Computed values

crystal  space group  system  method  remark  volume [Å³ per atom]  experiment
Rh<sub>2</sub>In<sub>3</sub>  P-3m1, No. 164  at p = 4 GPa  DFT (PBEsol)  -  18.3  -
Ti<sub>3</sub>Mo<sub>2</sub>Cu  P4/mmm, No. 123  -  optB88-vdW  -  15.4  -
Zn<sub>2</sub>SnO<sub>4</sub>  Imma, No. 74  -  PET-OMAD-S (machine-learned potential)  -  11.7  -
Mg3RhGa2  Immm  -  MACE-MPA-0 (machine-learned potential)  doubtful: it relaxed to a cell whose proportions differ from the given one's by over 8%  18.3  -
LiTaOsPb  F-43m  -  PET-OMat-S (machine-learned potential)  -  16.8  -
ZrPt<sub>6</sub>Si<sub>4</sub>  P-6m2, No. 187  -  hybrid DFT (HSE06)  -  15.1  -
Mg<sub>2</sub>NiN<sub>2</sub>  C2/m, No. 12  biaxially strained by -1.5% in the (001) plane  DFT (r2SCAN)  -  11.8  -
PdZn<sub>2</sub>  P-3m1, No. 164  -  DFT (PBEsol)  -  14.2  -
Ga<sub>4</sub>BAs<sub>5</sub>  I-4m2, No. 119  under uniaxial strain of +1% in the [100] direction  CHGNet 0.3.0 (machine-learned potential)  -  21.3  -
BaN2Ti  #122  under 5 GPa  PET-MAD-S 1.6 (machine-learned potential)  -  16.2  -
CaLu2Ru  P4/mmm  -  DFT (r2SCAN)  -  26.5  -
Ir4Ni2AlIn5  I4/mmm  -  vdW-DF-cx  -  15.9  -
Li4AuCl3  Pm-3m  -  DFT (r2SCAN)  -  17.5  -
BaCu<sub>2</sub>O<sub>2</sub>  I4<sub>1</sub>/amd, No. 141  at p = 6 GPa  rigid-ion Morse (force field)  doubtful: it relaxed to a cell whose proportions differ from the given one's by over 8%  14.6  BaCu2O2 (I41/amd) at ambient pressure: volume 16.48 Å³/atom (diffraction)
rock-salt InAs  Fm-3m  -  GFN1-xTB (tight binding)  -  19.5  InAs (F-43m): volume 27.79 Å³/atom (diffraction)
BaMgAl<sub>3</sub>  I-4m2, No. 119  under uniaxial strain of -1% in the [100] direction  DFT (PBEsol)  -  24.3  -
MgAl<sub>2</sub>O<sub>4</sub> spinel  -  -  r²SCAN+D3(BJ)  -  9.3  volume 9.45 Å³/atom (diffraction)
CsKBiF<sub>6</sub>  P3m1, No. 156  -  SevenNet-0 (machine-learned potential)  -  20.4  -
GaAl<sub>2</sub>BN<sub>4</sub>  I-4, No. 82  -  DFT (PBEsol)  -  9.4  -
V<sub>3</sub>Re  P4/mmm, No. 123  -  DFT (PBEsol)  -  13.2  -
Ti<sub>2</sub>Rh  I4/mmm, No. 139  under uniaxial strain of -3% in the [001] direction  AM05  -  14.6  -
Pt4SiGe3  Pm  -  DFT (PBEsol)  -  15.9  -
HfAuAl  P63/mmc  -  DFT (r2SCAN)  -  17.9  -
SnPb<sub>5</sub>C<sub>2</sub>  I-4, No. 82  -  hybrid DFT (HSE06)  -  27.3  -
Pt<sub>2</sub>Cd<sub>2</sub>SSe<sub>3</sub>  R3m, No. 160  -  DFT (PBEsol)  -  19.3  -
LaScIn<sub>4</sub>  P6/mmm, No. 191  -  r²SCAN+SOC  -  25.6  -
Zr<sub>5</sub>Co  P4/mmm, No. 123  -  DFT (PBEsol)  -  19.9  -
BiHBr<sub>2</sub>  P6<sub>3</sub>/mmc, No. 194  -  r²SCAN+D3(BJ)  -  23.7  -
MgZn<sub>5</sub>S<sub>4</sub>Se<sub>2</sub>  P3m1, No. 156  biaxially strained by +2% in the (0001) plane  DFT (r2SCAN)  -  21.7  -
SrNiCuZn  R3m  -  DFT (PBEsol)  -  19.4  -
GeSiCSn  Cc  at 5 GPa  B3PW91  -  17.1  -
TaNb<sub>2</sub>N<sub>3</sub>  Amm2, No. 38  -  hybrid DFT (HSE06)  -  10.7  -